The (101) face of La₂Sb (#129) (4.1 Å thick layer) was studied in HSE06 (remark: doubtful: it includes the strain energy of another functional's geometry), where its surface energy equals 0.94 J/m². Within HSE06, the (100) surface of Ag8In3 (C2/m) (9.0 Å film) (remark: doubtful: it includes the strain energy of another functional's geometry) is found to have a surface energy of 0.90 J/m². Within r²SCAN, Ag substituting for Fe (site 3 of 4) in Fe9CoPt2 (P4/mmm) (1 in 18) (remark: doubtful: it includes the strain energy of another functional's geometry) is found to have a substitution energy of 1.20 eV. A neutral C vacancy in Ti2CGe (R-3m) (28-atom cell, from the pure elements) was studied in HSE06 (remark: doubtful: it includes the strain energy of another functional's geometry), where its formation energy equals 3.13 eV. Within r²SCAN, the (110) surface of Pd2Ni (Immm) (10.8 Å film) is found to have a surface energy of 1.47 J/m². A neutral Ba interstitial in BaFeO₆I (#149) (cell size N_atoms = 27) was studied in HSE06 (remark: not the ground state), where its computed gap between filled and empty levels equals 0.887 eV, its net spin moment of the cell equals 13 μB and its largest spin moment on one atom equals 4.141 μB. Within r²SCAN, BaCu2Se2 (Pnma) is found to have a volume of 21.7 Å³ per atom. Experiment gives it a volume of 21.78 Å³/atom (diffraction). The (100) face of SrS₃ (#113) (13.3 Å thick layer) was studied in LDA, where its electron affinity equals 4.04 eV.